DFT results

Formula, Symmetry, Functional, ΔEf [eV per atom], experiment
delafossite CuFeO2, R-3m, r2SCANh, -1.33, formation enthalpy -512.9 kJ/mol (298 K)
AgIO3, Pca21, r2SCANh, -0.29, formation enthalpy -171.1 kJ/mol (298 K)
orthorhombic dinickel silicide, -, r2SCAN-L, -0.45, "formation enthalpy -33.6 kcal/mol (δ, orthorhombic)"
Tl2Te3, Cc, PBE0, -0.21, "Tl2Te3 (C2/c): formation enthalpy -90.2 kJ/mol, or -0.187 eV per atom (at 298 K, by electromotive force measurements)"
CdI2-type germanium(II) iodide, -, r2SCAN, -0.31, formation enthalpy -92 kJ/mol (298 K)
EuAuSb, P63/mmc, LDA, -0.91, -
Fe1 O4 Sb2, #135, vdW-DF2, -1.40, -
CsCl-type HoRh, -, revPBE+D3, -0.87, "formation enthalpy -174 kJ/mol, or -0.904 eV/atom (298 K, high temperature calorimetry)"